vdW-DF-C09 predicts that α-TiNBr [Pmmn] (-1.5% uniaxial strain along [001]) has a theoretical smallest direct gap of 0.527 eV.
hybrid DFT (HSE06) predicts that tetragonal CsLaSn$_2$O$_6$ [I-42m, No. 121] has a theoretical smallest direct gap of 2.510 eV.
PBE0@PBE gives Zn3WN4 [Pmn21] a theoretical smallest direct gap of 4.866 eV.
HSE06@PBE gives CdZnSe2 [P63mc] (-1.5% biaxial strain in the (0001) plane) a theoretical smallest direct gap of 1.587 eV. In experiments on unstrained CdZnSe2 (alloy, F-43m), the band gap is 2.1 eV (experimental value quoted from Adachi's 2009 compilation).